First-principles data

According to r2SCAN, Mg2Cd3Se3Te2 (R3m) (under uniaxial strain of -2.4% in the [0001] direction) has a min. optical phonon freq. at Γ (imag. as negative) of 22.34 cm-1.
According to WC, HgPbSn2S3Se (Pm) (remark: doubtful: it includes the strain energy of another functional's geometry) has a ΔEf of -0.37 eV/atom.
At the PBEsol level, cadmium gallate (Fd-3m) (using the CdIn2O4 cell parameters) (remark: doubtful) shows a one-third of the trace of the high-frequency dielectric tensor of 5.962 and a directionally averaged long-wavelength refractive index of 2.442.
According to r2SCAN, Y2Cu2GeSn (P3m1) has a ΔEf of -0.70 eV/atom.
According to HSE06, BeCd3SeTe3 (R3m) has a calculated energy gap of 1.36 eV.
According to r2SCAN, Ti3Mo2Cu (P4/mmm) has a bulk resistivity at room temperature of 40.5 micro-ohm cm.
Experiment gives unstrained Mg2SiO4 (Pnma) an optical gap of 8.4 eV (optical absorption and reflectivity). At the PBEsol+D3(BJ) level, Mg2SiO4 (P-3m1) (+2.4% uniaxial strain along [1-100]) shows a calculated minimum direct band gap of 4.726 eV.
According to AM05, VNiIrPt (Pmmm) has a mean atomic volume of 13.0 Å³ per atom.
At the r2SCAN level, Rb2TiBr4Cl2 (I4/mmm) (remark: without LO-TO splitting) shows a highest optical phonon frequency at Γ of 343 cm-1.
At the r2SCAN level, InGa5As6 (R3) shows a hole effective mass (harmonic mean over directions) of 0.120 m_e.
According to PBEsol, TaRh2Ni (P4/mmm) has a ΔEf of -0.54 eV/atom.
According to LDA, NiWF6 (R-3) has an elastic stiffness constant C44 of 46.50 GPa, a maximum spin magnetic moment on a single atom of 1.238 Bohr magnetons, a Poisson's ratio (Voigt–Reuss–Hill average) of 0.338, a longitudinal sound velocity vl (polycrystalline) of 4.308 km/s, a transverse wave speed cT in a polycrystalline solid of 2.133 km/s and an elastic Debye temperature θD of 319.4 K.